Simulation summary

Crystal & Space group & Case & Theory & Magnetic moment per atom [μB per atom] & expt. \\
\hline
CuSnO2 & Pmm2 & - & rev-vdW-DF2 & 0.1 & - \\
NbFePb2O6 & P4/mmm, no. 123 & - & LDA & 0.4 & - \\
L12 Pd3Fe & Pm-3m & - & SCAN & 1.1 & saturation moment per atom 1.147 μB (experimental moment per unit cell) \\
MnFeCoSn & F-43m & - & r²SCAN & 1.5 & saturation moment per atom 1.025 μB (5 K, SQUID-VSM magnetometry) \\
Ca2Mn2N & P4/mmm & +1% biaxial strain in the (001) plane, other dimensions held & GGA-PBE & 0.0 & - \\
Sc3FeC4 & Immm & - & r2SCAN+rVV10 & 0.1 & - \\
V10NiSnSb4 & I422 & - & GGA-PBE & 0.0 & - \\
NiPdCoMn3 & P4mm, no. 99 & - & GGA-PBE & 2.3 & - \\